ordered Mg₀.₂₅Cd₀.₂₅Zn₀.₅S (space group P4̄2m), -1% biaxial strain in the (001) plane | DFT-HSE06 | calculated direct gap Eg,dir: 3.150 eV | strain energy per atom: 0.993 meV per atom | mean in-plane stress σ∥ (positive = tensile): -0.733 GPa
LiMgAgTe2 (space group I-4m2) | PET-OMat-S (machine-learned potential) | min. optical phonon freq. at Γ (imag. as negative): -137.6 cm-1
MoRuNiAl (space group F-43m), on the lattice of TiRuNiAl | DFT-PBEsol | near-Fermi-level density of states (DOS, window half-width ≈ 0.2 eV): 1.141 states/eV per atom | Fermi-surface average of vF: 2.148 10⁵ m/s | spin polarization ratio near the Fermi energy: -32.63 % | maximum atom-resolved spin moment: 0.481 μ_B
Ba₂Li (space group I4/mcm) | DFT-PBEsol | near-Fermi-level density of states (DOS, window half-width ≈ 0.2 eV): 1.449 states/eV per atom | polycrystalline shear modulus in the Voigt-Reuss-Hill approximation: 5.30 GPa | VRH Young's modulus: 13.46 GPa | elastic stiffness c11: 15.12 GPa | elastic stiffness c12: 7.91 GPa | elastic stiffness c13: 7.15 GPa
Ti₃Mn₂Fe (space group P4/mmm), -3% biaxial strain in the (001) plane | PET-OMat-S (machine-learned potential) | volume: 12.7 Å3/atom
WAlO₄ (space group C2/m), +0.5% biaxial strain in the (010) plane | PET-OMat-S+D3(BJ) (machine-learned potential) (remark: doubtful) | strain energy per atom: 0.610 meV per atom | mean in-plane stress σ∥ (positive = tensile): 1.913 GPa
L12 TiPt₃ (space group Pm3̄m) | DFT-HSE06 | volume: 14.9 Å3/atom [measured: volume = 14.80 Å³/atom (diffraction)]
LiCo₂GaO₄ (space group I4̄2m) | PBEsol+DMFT | largest paramagnetic-state d-shell local moment at long times: 2.855 μ_B | max. d-shell μ_inst: 2.881 μ_B
PdNiSi₂ (space group P4/mmm) | WC | calculated Eg: 0.00 eV
Fr2Cu2TiTe4 (space group C222) | DFT-r2SCAN | cell length a: 6.229 Å | lattice parameter b: 15.72 Å | c: 6.229 Å | crystallographic density Dx: 6.161 g/cc | average nearest-neighbor distance ⟨dNN⟩: 2.923 Å | average distance between Cu and its 4 nearest neighbours: 2.636 Å
YSc2 (space group R-3m) | DFT-PBEsol | near-Fermi-level density of states (DOS, window half-width ≈ 0.2 eV): 1.651 states/eV per atom | Fermi-surface average of vF: 2.186 10⁵ m/s | ħω_p (directional average): 3.187 eV | intraband plasma energy for polarisation parallel to the basal plane: 3.289 eV | bare c-axis plasma frequency ωp,c: 2.971 eV | (ρλ)_avg over directions: 12.84 10⁻¹⁶ Ω m²
CsTlBr₂ (space group R3̄m) | PET-OMAD-S (machine-learned potential) | polycrystalline shear modulus in the Voigt-Reuss-Hill approximation: 6.49 GPa | VRH Young's modulus: 17.27 GPa | elastic stiffness c11: 25.90 GPa | elastic stiffness c12: 11.64 GPa | elastic stiffness c13: 14.60 GPa | elastic stiffness c33: 20.08 GPa
YPd₂As₂ (space group P3̄m1) | DFT-r2SCAN | ρλ product along [001]: 14.63 10⁻¹⁶ Ω m²
NbNiCuAl (space group F4̄3m) | PET-OMAD-S (machine-learned potential) | polycrystalline longitudinal sound velocity: 5.378 km s⁻¹ | polycrystalline transverse sound velocity: 2.358 km s⁻¹ | elastic Debye temperature θD: 333.9 K
BeO (space group I4/m), +3% biaxial strain in the (001) plane | DFT-r2SCAN (remark: without LO-TO splitting) | highest Γ-point phonon frequency: 995 cm-1 [measured: unstrained BeO (bromellite, P63mc): highest zone-centre phonon = 1097 cm⁻¹ (Raman)]
In₄LiI₅ (space group R3̄m), on the lattice of Ag4LiI5 | DFT-PBEsol | min. optical phonon freq. at Γ (imag. as negative): 48.12 cm-1